{"formula": "L12 Fe3Pd", "sg": "Pm-3m", "xc": "PBEsol", "lowest Γ-point phonon frequency excluding acoustic modes (imaginary reported as negative) [cm-1]": 147.5}
{"formula": "diamond (C)", "experiment": "shear modulus = 532.23 GPa (cubic, 298 K, quasi-isotropic), Young's modulus = 1000 GPa (diamond, 298 K), C11 = 1040 GPa (diamond, single crystal, 298 K), C12 = 124 GPa (diamond, single crystal, 298 K, adiabatic), C44 = 578 GPa (diamond, single crystal, 298 K)", "xc": "rVV10", "Voigt–Reuss–Hill shear modulus [GPa]": 511.2, "VRH-averaged elastic modulus E [GPa]": 1093, "c11 [GPa]": 1040, "c12 [GPa]": 113.8, "c44 [GPa]": 546.1}
{"formula": "wurtzite CdS", "sg": "P63mc", "experiment": "volume = 25.12 Å³/atom (diffraction)", "xc": "PBE+D3", "cell volume per atom [Å³ per atom]": 25.3}
{"formula": "Hf2TiMoN4", "sg": "No. 99", "case": "external pressure of 3 GPa", "xc": "r²SCAN", "cell volume per atom [Å³ per atom]": 10.7}
{"formula": "Ag2Cu3InSn2", "sg": "No. 6", "case": "(100) biaxial strain, ε = +1%", "xc": "vdW-DF-cx", "D(E) averaged from about 0.2 eV below to about 0.2 eV above EF [states/eV per atom]": 0.335}
{"formula": "cubic perovskite SrHfO3", "experiment": "SrHfO3 (Pnma): band gap = 6.1 eV (film, spectroscopic ellipsometry)", "xc": "HSE06", "theoretical Eg (direct) [eV]": 5.809}
{"formula": "Ge3Si2C", "sg": "Cm", "xc": "r²SCAN", "remark": "doubtful: it includes the strain energy of another functional's geometry", "ΔEf [eV atom⁻¹]": 0.40}
{"formula": "AlIn3Sb2Bi2", "sg": "No. 42", "case": "+1% uniaxial deformation along [010]", "xc": "MACE-MPA-0 (machine-learned potential)", "strain energy [meV atom⁻¹]": 0.169, "tension-positive uniaxial stress [GPa]": 0.171}
{"formula": "Pb2SnTiO6", "sg": "P4mm", "xc": "PBEsol", "remark": "without LO-TO splitting", "ω_max(Γ) [cm-1]": 749}
{"formula": "LaAgHf2O6", "sg": "No. 123", "case": "external pressure of 8 GPa", "xc": "LAK", "theoretical bandgap energy [eV]": 2.25}
{"formula": "Fe2Pd", "sg": "No. 187", "xc": "PBEsol", "ΔEf [eV atom⁻¹]": 0.13}
{"formula": "K2WCl6", "sg": "No. 225", "xc": "PBE", "D(E) averaged from about 0.2 eV below to about 0.2 eV above EF [states/eV per atom]": 1.239, "Voigt–Reuss–Hill shear modulus [GPa]": 5.95, "VRH-averaged elastic modulus E [GPa]": 15.45, "c11 [GPa]": 18.48, "c12 [GPa]": 9.92, "c44 [GPa]": 7.41}
{"formula": "Pb2MgSSe2", "sg": "No. 71", "xc": "MACE-MPA-0 (machine-learned potential)", "cell volume per atom [Å³ per atom]": 26.4}
{"formula": "NiAl", "sg": "No. 166", "case": "constrained to the NiPt lattice", "xc": "PBE", "D(E) averaged from about 0.2 eV below to about 0.2 eV above EF [states/eV per atom]": 0.766, "Fermi velocity averaged over the Fermi surface [10⁵ m/s]": 3.899, "polarization-averaged intraband plasma energy [eV]": 5.577, "intraband plasma frequency ωp (E ∥ ab) [eV]": 5.107, "intraband plasma frequency ωp (E ∥ c) [eV]": 6.414, "bulk resistivity × MFP, directional mean [10⁻¹⁶ Ω m²]": 8.432}
{"formula": "FeB-type TiSi", "sg": "No. 62", "case": "-1.2% uniaxial deformation along [010]", "xc": "PBE", "longest Si bond length in the first coordination shell [Å]": 2.782, "strain averaged over the two transverse directions [%]": 0.363}
{"formula": "In2PAs", "sg": "P-4m2", "xc": "HSE06", "theoretical Eg (direct) [eV]": 0.634}
{"formula": "Pb3ZrSn2O9", "sg": "Pmm2", "case": "+1% biaxial strain in the (001) plane", "xc": "r²SCAN", "theoretical bandgap energy [eV]": 2.37}
{"formula": "Ga5P2As2Sb", "sg": "R3m", "case": "-1.6% biaxial strain in the (10-10) plane", "xc": "PET-MAD-S 1.6+D3(BJ) (machine-learned potential)", "cell volume per atom [Å³ per atom]": 22.0}
{"formula": "ZrBeSi", "sg": "P63/mmc", "case": "-3% biaxial strain in the (11-20) plane", "xc": "PET-MAD-S 1.6 (machine-learned potential)", "lowest Γ-point phonon frequency excluding acoustic modes (imaginary reported as negative) [cm-1]": 190.9}
{"formula": "InAlPSb", "sg": "No. 156", "xc": "r²SCAN", "D(E) averaged from about 0.2 eV below to about 0.2 eV above EF [states/eV per atom]": 0.035}
{"formula": "Mg2Zn2S2SeTe", "sg": "P1", "case": "-2% biaxial strain in the (001) plane", "xc": "PET-OMat-S (machine-learned potential)", "strain energy [meV atom⁻¹]": 5.007, "mean in-plane normal stress in the tension-positive convention [GPa]": -1.565}
{"formula": "AlGa2N3", "sg": "No. 36", "case": "+3.6% uniaxial deformation along [010]", "xc": "PBEsol", "strain energy [meV atom⁻¹]": 12.92, "tension-positive uniaxial stress [GPa]": 10.59}
{"formula": "RuIr5", "sg": "No. 12", "xc": "r²SCAN", "shortest Ru nearest-neighbour distance [Å]": 2.705, "longest Ru bond length in the first coordination shell [Å]": 2.717}
{"formula": "GaB5N3P3", "sg": "Amm2", "xc": "PET-OMat-S+D3(BJ) (machine-learned potential)", "remark": "without LO-TO splitting", "ω_max(Γ) [cm-1]": 1561}